DFT results

compound; space group; method; remark; cell volume per atom [Å³/atom]; measured
Pd2AgAl; P4/mmm; GGA-PBEsol; -; 14.7; -
purple plague (AuAl2); -; vdW-DF3-opt2; -; 18.4; volume = 18.00 Å³/atom (diffraction)
Sr2Ag2AsBi; P3m1; r²SCAN; doubtful; 27.7; -
CaCu2Sn2; C2/m; PET-MAD-S 1.6 (machine-learned potential); -; 21.1; -